First-principles data

Calculations on RhSbSe₂S (Pnma, no. 62) with DFT-HSE06 yield a calculated lowest direct bandgap of 1.52 eV.
Calculations on Ba2ZnGa3 (P6/mmm) with DFT-r2SCAN yield a magnetic moment of 0.00 μB/atom.
With r²SCAN+U, we obtain for K₃MgNi₂F₉ (potassium magnesium nickel fluoride) (P4/mmm, no. 123) a formation energy per atom of -2.98 eV/atom.
With DFT-PBE, we obtain for Re₃S₂Br₅ (I4, no. 79) (spin-restricted) a formation energy per atom of -0.52 eV/atom.
Calculations on CuS (R-3m) with DFT-r2SCAN yield a volume per atom of 17.4 Å³/atom. In experiments on CuS (P63/mmc), the volume is 17.01 Å³/atom (diffraction).
Calculations on Sc₄ZrSi₅ (scandium zirconium silicide) (Cmcm, no. 63) with DFT-PBE yield a volume per atom of 18.1 Å³/atom.
With r²SCAN+rVV10, we obtain for IrPS (P2₁3, no. 198) a volume per atom of 15.1 Å³/atom.
With DFT-r2SCAN, we obtain for the Th-Ni-Pt compound ThNi₂Pt₃ (Imm2, no. 44) a theoretical density of 15.84 g/cm3, an E_compound − E_competing phases of 90 meV per atom, a cohesive energy of 6.06 eV/atom and a N(E_F) of 0.75 per eV per atom.
With DFT-r2SCAN, we obtain for Ni₆Si₂B (P6̄2m, no. 189) a shear elastic modulus of 86.7 GPa and a Young modulus of 232 GPa.
With DFT-r2SCAN, we obtain for BaI2 (P-62m) a formation energy per atom of -2.09 eV/atom. Experimentally, BaI2 (Pnma) has a formation enthalpy of -602 kJ/mol (298 K).
Calculations on ZnMn4O5 (I-4m2) with r²SCAN+U yield a theoretical density of 4.69 g/cm3 and an E_compound − E_competing phases of 10 meV per atom.
Calculations on Na₄HgO₃ (sodium mercury oxide) (C2/m, no. 12) with DFT-r2SCAN yield a theoretical density of 4.27 g/cm3, an E_compound − E_competing phases of 173 meV per atom and a N(E_F) of 0.11 per eV per atom.
With DFT-r2SCAN, we obtain for MgNb2N4 (Fd-3m) a theoretical density of 5.19 g/cm3, an E_compound − E_competing phases of 42 meV per atom and a cohesive energy of 5.92 eV/atom.
With DFT-r2SCAN, we obtain for GdAuSi (gadolinium gold silicide) (P6̄m2, no. 187) a shear elastic modulus of 50 GPa and a Young modulus of 129 GPa.
With DFT-r2SCAN, we obtain for CaMoN₂ (calcium molybdenum nitride) (P6₃mc, no. 186) a magnetic moment of 0.00 μB/atom.
With DFT-HSE06, we obtain for NaSrP (sodium strontium phosphide) (P6₃/mmc, no. 194) a magnetic moment of 0.00 μB/atom.